{"formula": "intermetallic PdTl5Pb2", "sg": "I4/m, No. 87", "xc": "r²SCAN", "volume [Å³/atom]": 28.4}
{"formula": "CsCl-type LaAg", "sg": "Pm-3m, No. 221", "xc": "r²SCAN", "shear modulus [GPa]": 18, "Young's modulus [GPa]": 49}
{"formula": "intermetallic TaWOs", "sg": "I4mm, No. 107", "xc": "r²SCAN", "energy of formation [eV/atom]": -0.02}
{"formula": "CuCrSe2 (copper chromium selenide)", "sg": "P63mc, No. 186", "xc": "r²SCAN", "remark": "the magnetic order is undecided", "net moment [μB/atom]": 0.75}
{"formula": "HfSe2S3", "sg": "Cmcm, No. 63", "xc": "r²SCAN+rVV10", "net moment [μB/atom]": 0.00}
{"formula": "Ca2NBr", "sg": "R-3m, No. 166", "xc": "HSE", "theoretical band gap [eV]": 3.55}
{"formula": "CuPaO3 (copper protactinium oxide)", "sg": "C2/m, No. 12", "xc": "r²SCAN", "energy of formation [eV/atom]": -2.69}
{"formula": "PbReO3 (lead rhenium oxide)", "sg": "Imma, No. 74", "xc": "r²SCAN", "volume [Å³/atom]": 12.7}
{"formula": "CsSbAsF7", "sg": "P21, No. 4", "xc": "HSE", "theoretical band gap [eV]": 5.91}
{"formula": "Lu2O3 (lutetium oxide)", "sg": "R-3c, No. 167", "case": "spin-paired calculation", "xc": "r²SCAN+U", "volume [Å³/atom]": 13.6, "experimental value": "Lu2O3 (I213): volume = 14.02 Å³/atom (diffraction)"}
{"formula": "intermetallic IrIn4", "sg": "Im-3m, No. 229", "xc": "r²SCAN", "volume [Å³/atom]": 24.3}
{"formula": "L21 Co2TiAl", "case": "double counting: fixed, kelvin: 600", "xc": "PBEsol+DMFT at 600 K with a fixed double counting", "magnetic ions' share of the states at the poorer edge of the gap by DMFT, taken as 0 if there is no gap or a wide band sets it [%]": 0.0}
{"formula": "LiFeSi2O6", "sg": "Cc, No. 9", "xc": "r²SCAN+U", "net moment [μB/atom]": 0.00}
{"formula": "La3SbO3F3", "sg": "R-3m, No. 166", "xc": "r²SCAN+D4", "volume [Å³/atom]": 18.1}
{"formula": "Tl4Cr8O25", "sg": "P1", "xc": "r²SCAN+U", "energy of formation [eV/atom]": -1.58}
{"formula": "Li2Fe4S7 (lithium iron sulfide)", "sg": "P1, No. 1", "case": "compare: mixture", "xc": "GGA-PBEsol", "volume in PBEsol [Å³ per atom]": 18.42, "formation energy in PBEsol [eV per atom]": -0.500, "largest moment on an atom in PBEsol [μB]": 2.68}
{"formula": "Nb3TeI4Cl3", "sg": "P3m1, No. 156", "xc": "r²SCAN+rVV10", "net moment [μB/atom]": 0.00}
{"formula": "BaCrF4 (barium chromium fluoride)", "sg": "R-3, No. 148", "case": "transition: Curie", "xc": "r²SCAN+U fit to orders, Monte Carlo", "Curie temperature by the fit to orders [K]": 54}
{"formula": "intermetallic Co3Pt", "sg": "Pmm2, No. 25", "xc": "r²SCAN", "net moment [μB/atom]": 1.51}
{"formula": "PuGa2Al2", "sg": "I4/mmm", "xc": "GGA-PBE", "largest atomic moment [μB]": 5.19, "magnetisation [T]": 0.00, "size of the spin polarisation at Fermi level [%]": 0.0, "lead of parallel spins over the best other order [meV per magnetic atom]": -23}
{"formula": "rocksalt BaTe", "sg": "Fm-3m, No. 225", "case": "start: HSE06", "xc": "derived from G0W0@HSE06", "widening of HSE06's gap by G0W0 [eV]": 0.86}
{"formula": "KH2PO3S", "sg": "Cm, No. 8", "xc": "r²SCAN0", "theoretical band gap [eV]": 7.10}
{"formula": "LiMgP (lithium magnesium phosphide)", "sg": "P-43m, No. 215", "xc": "LAK", "energy of formation [eV/atom]": -0.86}
{"formula": "KSrCrF6 (potassium strontium chromium fluoride)", "sg": "I-4, No. 82", "xc": "r²SCAN+U", "energy of formation [eV/atom]": -3.45}